When the (1 0 1) surface of Mn-Fe-Ni compound MnFe2Ni3 in P4/mmm (film 9.5 angstroms in thickness) is calculated with r2SCAN, the work function is 4.25 eV.

When Si substituting for B (site 1 of 2) in ordered In0.5Al1.5BAs3 in P1 (site fraction 1/4) is calculated with PBEsol, the substitutional energy is -1.01 eV.

When lead in I41/amd is calculated with r2SCAN, the mean atomic volume is 32.2 A^3/atom. Experimentally, Pb (Fm-3m) has a volume of 30.32 Å³/atom (diffraction).

When the (1 0 0) surface of Ag-Cu compound Ag4Cu in C2/m (film 9.4 angstroms in thickness) is calculated with LDA (remark: doubtful: the k-mesh, or the interpolation on it, may be too coarse), the work function is 4.57 eV.

We ran PBEsol on the (0 1 0) surface of titanium manganese antimonide (TiMnSb) in Pnma (film 7.6 angstroms in thickness) (remark: doubtful) and found that its magnetic moment is 0.64 μ_B/atom.

When Mg substituting for Cu in copper chromium gallium oxide (Cu2CrGaO4) in C2/m (site fraction 1/8) is calculated with PBEsol+DMFT, the largest screened d-shell local moment in the paramagnetic phase is 2.922 Bohr magnetons and the maximum instantaneous local moment of a d shell is 3.059 Bohr magnetons.

When the (100) surface of layered perovskite Sr2RuO4 in I4/mmm (9.6 Å film) is calculated with HSE06, the near-Fermi-level density of states (DOS, window half-width ≈ 0.2 eV) is 0.321 states/eV per atom.

We ran r2SCAN on the Y-Co-Bi compound Y6CoBi2 in P-62m and found that its near-Fermi-level density of states (DOS, window half-width ≈ 0.4 eV) is 1.081 states/eV per atom.